Formula, Space group, Case, Functional, Remark, Result, measured
Ru3Co4Sn2, P-3m1, -, GGA-PBEsol, not the ground state, cell volume per atom 13.5 Å³/atom, -
ScP, P-6m2, -, SOGGA, -, E_f -1.19 eV atom⁻¹, "ScP (Fm-3m): formation enthalpy = -343 kJ/mol (298 K, Knudsen effusion at 1767-2209 K)"
YGaO3, Pm-3m, on the lattice of LaGaO3, r²SCAN, -, electron band mass 0.53 m_0, -
Pt5CdSi, P4/mmm, -, HSE, -, cell volume per atom 15.8 Å³/atom, -
Zr2Al3Ga, #69, -, r²SCAN, -, cell volume per atom 17.7 Å³/atom, -
Al4RuCo4Ni, #123, -, LDA, doubtful: it includes the strain energy of another functional's geometry, E_f -0.47 eV atom⁻¹, -
La6InGa2, #189, -, HSE, -, cell volume per atom 31.8 Å³/atom, -
CuAg4Zn4, #139, in the AuAg4Zn4 lattice, GGA-PBEsol, -, density of states within about 0.2 eV of the Fermi energy 0.296 states/eV per atom, -
α-MoCl4, -, in the NbCl4 lattice, rev-vdW-DF2, -, net magnetization 0.18 μB/atom, -
Hg2Zn3SSe4, #160, -, r2SCAN+D3(BJ), -, calculated minimum direct energy gap 0.395 eV, -
Ba3Fe2CuO8, #47, -, HSE, -, maximum local spin moment 3.849 μ_B, -
CuZn5, #65, in the AgZn5 lattice, GGA-PBEsol, -, reflectivity at 589 nm 89.00 %; index of refraction n for 589 nm light 0.876; extinction coefficient at 589 nm 5.325; index of refraction n for 193 nm light 0.338; extinction coefficient at 193 nm 1.834, -
AgNi8CuSn2, P3m1, -, vdW-DF-cx, doubtful: it includes the strain energy of another functional's geometry, E_f 0.05 eV atom⁻¹, -
Tl2Ag2SeS, #119, -, GGA-PBEsol, -, cell volume per atom 23.5 Å³/atom, -
BeZn6S7, #160, -, WC, doubtful: it includes the strain energy of another functional's geometry, E_f -0.84 eV atom⁻¹, -
Mg2Co3Ga, #166, -, GGA-PBEsol, without LO-TO splitting, highest-frequency Γ mode without LO–TO splitting 345 cm⁻¹, -
Sc2Ag2Cu2MgIn, #115, -, r²SCAN, -, cell volume per atom 17.6 Å³/atom, -
Ga2Al2NAs3, #8, in the Ga2Al2NP3 lattice, HSE12s, -, calculated Eg 0.32 eV, -
Cr2C, I4/mcm, on the lattice of Cr2B, r²SCAN, -, reflectivity at 589 nm 64.41 %; index of refraction n for 589 nm light 3.189; extinction coefficient at 589 nm 4.277; index of refraction n for 193 nm light 2.159; extinction coefficient at 193 nm 3.053, -
ε-Cu3Sn, #59, -, optPBE-vdW, -, cell volume per atom 14.9 Å³/atom, volume = 14.05 Å³/atom (diffraction)
TaV3Ge8, #71, -, PET-OMat-S (machine-learned potential), -, bulk modulus 139 GPa, -
Cu4PdSn, C2, -, GGA-PBEsol, -, lowest optical phonon frequency at Γ (imaginary shown as negative) 84.30 cm⁻¹, -
chalcopyrite CdSiAs2, #122, -, GGA-PBEsol, -, cell volume per atom 23.7 Å³/atom, -
MgCu2TiTe4, #82, -, MS2, -, calculated Eg 0.71 eV, -